Calculated properties

Within r2SCAN+rVV10, ZnTi5N6 (space group C2/m) is found to have a volume of 9.5 Å³/atom.
Within DFT-r2SCAN, V16OSe15 (space group #42) is found to have a volume of 17.9 Å³/atom.
Al3Nb5C (space group #193) was studied in DFT-r2SCAN, where its volume equals 15.7 Å³/atom.
Within DFT-PBEsol, Sc3S2 (space group #166) is found to have a volume of 18.9 Å³/atom.
Within DFT-r2SCAN, MoHf4C3N2 (space group #166) is found to have a volume of 11.7 Å³/atom.
Within DFT-r2SCAN, Zr8C3N2 (space group #12) is found to have a volume of 15.7 Å³/atom.
AlTeI (space group #62) was studied in DFT-HSE06, where its volume equals 39.8 Å³/atom.
InGaTe (space group Cmcm) was studied in r2SCAN+rVV10, where its volume equals 29.6 Å³/atom.
Within r2SCAN+rVV10, wolframite-type MnMoO4 (space group P2/c) is found to have a volume of 11.0 Å³/atom. In experiments on MnMoO4 (C2/m), the volume is 14.23 Å³/atom (diffraction).
Within HSE06+D3, Ag2SiSe2S (space group #36) is found to have a volume of 22.3 Å³/atom.
Within DFT-r2SCAN, PtSrGe3 (space group #107) is found to have a volume of 20.6 Å³/atom.
Within r2SCAN+rVV10, In2Se3 (space group #1) (spin-paired calculation) is found to have a volume of 26.4 Å³/atom. When In2Se3 (R-3m) is measured, the volume is 27.85 Å³/atom (diffraction).
Within DFT-r2SCAN, Co2LaGeN (space group #63) is found to have a volume of 14.8 Å³/atom.
Within r2SCAN+rVV10, BiTeO4 (space group #9) is found to have a volume of 13.8 Å³/atom.
Y2Ge5 (space group #59) was studied in DFT-r2SCAN, where its volume equals 21.0 Å³/atom.
Within DFT-r2SCAN, perovskite WLaN3 is found to have a volume of 13.0 Å³/atom.